Simulation summary

At the r2SCAN level, AlNi (P6/mmm, #191) shows a volume of 13.7 A^3/atom. When AlNi (Pm-3m) is measured, the volume is 11.96 Å³/atom (diffraction).

At the r2SCAN level, LaLuZrGa2 (I-4m2) shows a volume of 24.9 A^3/atom.

According to r2SCAN+D3(BJ), HfPtSSe3 (P3m1) (at 6 GPa) has a volume of 20.3 A^3/atom.

At the rev-vdW-DF2 level, MoNbSe₃Te (P3m1, #156) shows a volume of 22.9 A^3/atom.

At the SOGGA level, Ba₂CaMgSe₆Zn₂ (C2/m, #12) shows a volume of 25.0 A^3/atom.

According to rev-vdW-DF2, h-BN (P6₃/mmc, #194) (pressure: 4 GPa) has a volume of 8.2 A^3/atom. In experiments on BN (P63/mmc) at ambient pressure, the volume is 9.04 Å³/atom (diffraction).

At the r2SCAN level, Ga₅InP₅Sb (P3m1, #156) ((0001) in-plane biaxial strain of -1.2%) shows a volume of 22.0 A^3/atom.

According to PBEsol, beta-cristobalite O₂Si (I4̄2d, #122) has a volume of 15.2 A^3/atom. Experiment gives O2Si (P3221) a volume of 12.55 Å³/atom (diffraction).

According to LDA, BeGePAs (I212121) has a volume of 18.0 A^3/atom.

According to HSE06, B₈NbV (C2/m, #12) has a volume of 8.4 A^3/atom.

At the PET-OMat-S (machine-learned potential) level, Sc2TeSe3 (P1) shows a volume of 26.5 A^3/atom.

According to rVV10, SeTe₃TiV (P3m1, #156) has a volume of 26.2 A^3/atom.

According to HSE12s+SOC, HfNb₅ (C2/m, #12) (ε_[100] = -0.5%, uniaxial) has a volume of 18.6 A^3/atom.

At the HSE06+D3 level, MgTe₄Y₂ (R3̄m, #166) shows a volume of 32.1 A^3/atom.

According to r2SCAN, Pt₃V₂Zn (P4/mmm, #123) (ε_[001] = +0.75%, uniaxial) has a volume of 14.1 A^3/atom.

According to SevenNet-l3i5+D3(BJ) (machine-learned potential), F₂N₂Zn (C2/m, #12) (pressure: 2 GPa) has a volume of 13.5 A^3/atom.

At the r2SCAN level, Ba₂Ca₆La₃Sr (I4mm, #107) shows a volume of 46.0 A^3/atom.

At the LDA level, HfPtSe3Te (P3m1) shows a volume of 22.8 A^3/atom.

According to LDA, Pt₃Ta (Fmmm, #69) has a volume of 15.2 A^3/atom. Measurements on Pt3Ta (Pmmn) find a volume of 15.39 Å³/atom (diffraction).

At the PET-MAD-S 1.6 (machine-learned potential) level, 4H-CSi ((101̄0) in-plane biaxial strain of -0.5%) shows a volume of 10.3 A^3/atom. In experiments on unstrained CSi (27-layer polytype, R3m), the volume is 10.34 Å³/atom (diffraction).

At the r2SCAN level, AuNb (P4/mmm, #123) shows a volume of 17.4 A^3/atom.

According to LDA, 8H-SZn (pressure: 3 GPa) has a volume of 18.0 A^3/atom. As measured, SZn (8-layer polytype, P63mc) at ambient pressure has a volume of 19.71 Å³/atom (diffraction).

According to HSE06, L12 MnNi₃ (Pm3̄m, #221) (ε_[001] = +1%, uniaxial) has a volume of 11.6 A^3/atom. Experimentally, unstrained MnNi3 (Pm-3m) has a volume of 11.60 Å³/atom (diffraction).

According to r2SCAN, SbCoF6 (R-3) has a volume of 14.3 A^3/atom.

At the r2SCAN+rVV10 level, Al3RhGa2 (Immm) shows a volume of 15.8 A^3/atom.

At the PBEsol level, Na2Ag2TiS4 (C222) shows a volume of 22.7 A^3/atom.

At the r2SCAN level, Ruddlesden–Popper O₁₀Sr₄Ti₃ ((110) in-plane biaxial strain of +0.8%) shows a volume of 12.8 A^3/atom.

According to rVV10, AsAuO₄ (C2/c, #15) (remark: doubtful: it relaxed to a cell whose proportions differ from the given one's by over 8%) has a volume of 15.3 A^3/atom.

At the N12 level, As₂CrHf (P3̄m1, #164) shows a volume of 16.8 A^3/atom.

At the MACE-MPA-0 (machine-learned potential) level, Al₃B₃P₂Sb₄ (P3m1, #156) (remark: doubtful: it relaxed to a cell whose proportions differ from the given one's by over 8%) shows a volume of 19.1 A^3/atom.

According to r2SCAN, ZrTaGa4Al6 (I-42m) has a volume of 17.4 A^3/atom.

At the r2SCAN+rVV10 level, BrHIY (P6₃mc, #186) (pressure: 1 GPa) shows a volume of 23.5 A^3/atom.